HSE06 hybrid DFT gives Pd5InAs in #123 a calculated energy gap of 0.00 eV.

r2SCAN meta-GGA predicts that CaLaCuGa in #216 has an EPC constant λ of 0.691 and a mean free path of electrons at 300 K of 3.583 nm.

r2SCAN meta-GGA gives W2MoC3 in #8 an EPC constant λ of 0.168 and a mean free path of electrons at 300 K of 22.85 nm.

r2SCAN meta-GGA predicts that BiAlPAs in #9 has a V/N of 25.4 Å^3/atom.

As measured, unstrained ZnS (cubic, F-43m) has a band gap of 3.8 eV (single crystal). TASK predicts that zinc(II) sulfide in #156 (+3.6% shear deformation between [0001] and [1-100]) has a calculated smallest direct gap of 3.794 eV.

r2SCAN meta-GGA gives SrCa2As2 in P-3m1 (on the lattice of SrCa2P2) a mean nearest-neighbor separation of 2.931 Å and an average nearest-neighbor distance at the 7-coordinate As site of 3.051 Å.

PBE0 predicts that Mg3HfZr2Ir3Al3 in #44 has a transverse sound velocity vt of the polycrystalline aggregate of 2.824 km/s and a Debye temperature (elastic) of 369.8 K.

rVV10 predicts that Zr2TiSSe5 in #8 (pressure: 2 GPa) (remark: without LO-TO splitting) has a highest-frequency Γ mode without LO–TO splitting of 306 1/cm.

HSE12s gives C2MgN2S2 in #14 (fixed C2HgN2S2 cell) a calculated energy gap of 3.98 eV.

As measured, unstrained ZrRh3 (Pm-3m) has a volume of 15.14 Å³/atom (diffraction). r2SCAN meta-GGA predicts that L12 ZrRh3 in Pm-3m (+3.6% biaxial strain in the (111) plane) has a V/N of 15.9 Å^3/atom.

HSE06 hybrid DFT predicts that Rb2TeCl4I2 in #87 has a calculated smallest direct gap of 2.856 eV and a directional harmonic mean hole mass ⟨1/mh*⟩⁻¹ of 1.369 m_0.

vdW-DF-cx predicts that In3Ga2Al2As7 in I-4m2 (remark: doubtful: the gap is so narrow that the bands may be inverted) has a directional harmonic mean hole mass ⟨1/mh*⟩⁻¹ of 0.061 m_0.

Experimentally, unstrained TiO2 (anatase, I41/amd) has a smallest direct gap of 3.98 eV (experiment quoted from earlier work). WC gives titania in #33 ([010] axis strained by +2%, remaining dimensions unchanged) a calculated smallest direct gap of 3.244 eV.

r2SCAN meta-GGA predicts that AlBNP in #25 ([001] axis strained by +2.4%, remaining dimensions unchanged) has a mean nearest-neighbor separation of 1.802 Å, a shortest Al–neighbor distance in the first coordination shell of 1.928 Å and a maximum first-shell bond length around aluminum of 1.928 Å.

DFT (PBEsol) gives BaLiSi in P63/mmc a c33 of 27.56 GPa, a c44 of 3.24 GPa, a direction-averaged ωp of 2.925 eV, an ab-plane unscreened plasma frequency of 3.006 eV, a ħω_p,c of 2.758 eV and a direction-averaged resistivity scaling figure of merit (ρ0λ) of 13.60 10⁻¹⁶ Ω m².

DFT-LDA gives rock-salt ZrN in Fm-3m (+1.2% uniaxial strain along [001]) an average DOS within approximately ±0.2 eV of the Fermi level of 0.318 states/eV per atom, a ⟨vF⟩ of 10.50 10⁵ m/s, a ΔE vs. the undeformed cell of 2.908 meV atom⁻¹ and a uniaxial stress (tension positive) of 6.528 GPa.

r2SCAN meta-GGA gives Ni4AlGe3 in #229 a V/N of 12.2 Å^3/atom.

AM05+U predicts that O3-type sodium cobalt oxide ((0001) biaxial strain, ε∥ = +2%, ε⊥ = 0) has a calculated energy gap of 2.19 eV.

r2SCAN meta-GGA gives La3AgAl3Ge2 in P-62m an average DOS within approximately ±0.2 eV of the Fermi level of 0.477 states/eV per atom.

As measured, unstrained TaCr2 (P63/mmc) has a volume of 14.11 Å³/atom (diffraction). BEEF-vdW predicts that C15 TaCr2 (-1% strain applied along the [111] axis) has a V/N of 13.8 Å^3/atom.

DFT (PBEsol) gives LuHfZr2N in #123 a bulk resistivity × MFP, basal plane of 10.84 10⁻¹⁶ Ω m², a ρ0λ along c of 13.25 10⁻¹⁶ Ω m², a VRH Poisson's ratio of 0.273, an isotropic aggregate VP of 4.766 km/s, a transverse sound velocity vt of the polycrystalline aggregate of 2.664 km/s and a Debye temperature (elastic) of 332.6 K.

MACE-MPA-0 (machine-learned potential) predicts that NbW4Mo in #12 (-3% strain applied along the [010] axis) (remark: without LO-TO splitting) has a highest-frequency Γ mode without LO–TO splitting of 264 1/cm.

MGGAC predicts that Cu2CoCrO4 in #12 ((001) in-plane biaxial strain of +2.4%) has a maximum site-projected spin moment of 2.824 μ_B.

WC predicts that zinc silicon nitride in #122 (pressure: 15 GPa) has a calculated energy gap of 3.25 eV.

r2SCAN meta-GGA predicts that Sc4HfTiIn6 in #139 has a ρ of 7.024 g/cm³, a mean nearest-neighbor separation of 3.105 Å, an a-axis length of 4.431 Å, a cell length c of 26.38 Å, an average bond length from Hf to its 12 closest atoms of 3.098 Å and an average bond length from Ti to its 12 closest atoms of 3.098 Å.

r2SCAN0+SOC predicts that CsBaN3O6 in #146 (fixed CsCaN3O6 cell) has a calculated energy gap of 5.03 eV.

r2SCAN+SOC gives MgZrIrMn in #216 a magnetic moment of 1.00 μB/atom.

HISS predicts that CuGaW2O6 in #146 ((0001) in-plane biaxial strain of +0.8%) has a V/N of 10.5 Å^3/atom.

r2SCAN meta-GGA gives ZrTa2N in #129 a ρ of 12.60 g/cm³, a mean nearest-neighbor separation of 2.306 Å, an a-axis length of 3.323 Å, a cell length c of 11.15 Å and a mean distance between the Ta site and its first-shell neighbors of 2.757 Å.

r2SCAN+D3(BJ) gives ReWSe3Te in #156 an average DOS within approximately ±0.2 eV of the Fermi level of 0.457 states/eV per atom.

rev-vdW-DF2 predicts that TeSe2 in C2/m has an a-axis length of 9.860 Å, a cell parameter along the b axis of 3.962 Å, a cell length c of 5.122 Å, a ρ of 4.947 g/cm³, a mean nearest-neighbor separation of 2.554 Å and a β (conventional cell) of 106.6 °.

DFT-LDA gives AlVO4 in P2/c an electron band mass of 1.86 m_0.